Simulation summary

crystal	symmetry	case	method	cell volume per atom [Å^3/atom]	experimental value
InBa2As2F	P212121, #19	-	r2SCAN+rVV10	27.6	-
Al7Te8I3Cl2	P1	-	r2SCAN+D4	33.5	-
Zr4HfMgN6	P-3m1, #164	-	r2SCAN meta-GGA	11.8	-
USi3	Pm-3m, #221	-	DFT (PBEsol)	15.8	volume = 16.44 Å³/atom (diffraction)
Sn3Mo4Zr8CaB20	R-3m, #166	-	r2SCAN meta-GGA	12.2	-
BeZnSi2As4	Pc	-	HSE06 hybrid DFT	20.2	-
ScCu3Ba4O9	Pm-3n, #223	-	r2SCAN+U	14.8	-
Mn2Si	P63/mmc, #194	-	r2SCAN meta-GGA	12.6	-
Ca4Mg5V6O24	I4122	-	HSE06 hybrid DFT	12.1	-
PdHf3Ge3	C2/m, #12	-	r2SCAN meta-GGA	17.7	-
Sr3CaBi12	Pm	-	r2SCAN+rVV10	34.0	-
Bi2Zr10CaSrN5	Cmcm, #63	-	r2SCAN meta-GGA	20.1	-
Al3BC	P63cm, #185	-	r2SCAN meta-GGA	12.1	-
U2Ba2O7	Fd-3m, #227	-	r2SCAN meta-GGA	17.3	-
ordered Hf0.5Ti0.5NbC2	Cmmm, #65	-	r2SCAN meta-GGA	11.3	-
CrGe2	P6222, #180	NSP calculation	r2SCAN meta-GGA	13.6	-